DFT results

orthorhombic ordered ZnSe0.5Te0.5 (Pmmn) | DFT (r2SCAN) | E_f -0.4 eV atom⁻¹
Y2Ag2TeSe3 (Cm) | DFT (r2SCAN) | ρ 6.082 g cm⁻³ | avg. NN distance rNN 2.779 Å | cell parameter a 9.962 Å | b 9.521 Å | c-axis lattice parameter 4.365 Å | angle β between the conventional lattice vectors a and c 90.99 degrees
orthorhombic Ti5Sn (Cmmm) | DFT (r2SCAN) | density of states within about 0.2 eV of the Fermi energy 1.075 states/eV per atom
rhombohedral Al5N2P3 (R3m), -1.6% axial strain in the [11-20] direction | DFT (r2SCAN) | volume per atom 16 Å³/atom
trigonal Sn3Ge4C (P3m1), -1% axial strain in the [0001] direction | PET-OMAD-S (machine-learned potential) | volume per atom 24 Å³/atom
tetragonal ordered MgSe0.4Te0.6 (I-4m2) | HSEsol | calculated lowest direct bandgap 2.920 eV
CdAlInS4 (I-4) | DFT (r2SCAN) | volume per atom 24 Å³/atom
InGa5AlSb7 (R3m) | hybrid DFT (HSE06) | volume per atom 30 Å³/atom
Cu2CdSiTeS3 (Cm) | DFT (PBEsol) | conduction-band effective mass 0.15 m₀
rhombohedral CaPdAuZn (R3m), keeping the CaPdCuZn lattice | DFT (r2SCAN) | phonon-limited basal-plane resistivity at 300 K 9.625 μΩ cm | phonon-limited resistivity along the c axis at 300 K 25.30 μΩ cm | electron-phonon coupling strength λ 0.358 | electronic mean free path ℓ at 300 K 11.23 nm
stannite CZTSe, -0.8% axial strain in the [110] direction | PET-OMAD-S (machine-learned potential) | lowest Γ-point phonon frequency excluding acoustic modes (imaginary reported as negative) 58.77 cm⁻¹
Ba2Zn4AlGaSn2 (Amm2) | PET-OMat-S (machine-learned potential) | vt (polycrystal) 1.959 km s⁻¹ | Debye characteristic temperature from elastic data 223.1 K
GaAl2BAs4 (Pmm2) | BEEF-vdW | conduction-band effective mass 0.20 m₀
hexagonal SrAuSi (P6_3/mmc) | DFT (PBEsol) | volume per atom 24 Å³/atom
tetradymite-type Sb2SeTe2, shear strain of +4.5% between the [1-100] and [0001] directions | sX-LDA (remark: doubtful: the gap is so narrow that the bands may be crossed or inverted) | calculated lowest direct bandgap 0.043 eV [lab value: unstrained Sb2SeTe2 (R-3m): band gap = 0.34 eV (296 K, optical transmission)]
tetragonal tungsten digermanide (I4/mmm) | vdW-DF3-opt1 | calculated electronic band gap 0.0 eV